DFT results

With HSE06, we obtain for orthorhombic Hf₂Zn₂Sn [Cmmm] (remark: without LO-TO splitting) a highest-frequency Γ mode without LO–TO splitting of 249 cm⁻¹.
Calculations on CaNiC [P42/mmc] with SOGGA (remark: without LO-TO splitting) yield a highest-frequency Γ mode without LO–TO splitting of 864 cm⁻¹.
Calculations on α-quartz germanium oxide (biaxially strained by +3% in the (0001) plane, cell otherwise fixed) with PET-OMAD-S (machine-learned potential) (remark: without LO-TO splitting) yield a highest-frequency Γ mode without LO–TO splitting of 904 cm⁻¹. Experiment gives unstrained GeO2 (P3121) a highest zone-centre phonon of 960 cm⁻¹ (Raman).
Calculations on tetragonal YCoAl₅ [P4/mmm] (+3% strain along [100], no Poisson relaxation) with PBEsol (remark: without LO-TO splitting) yield a highest-frequency Γ mode without LO–TO splitting of 384 cm⁻¹.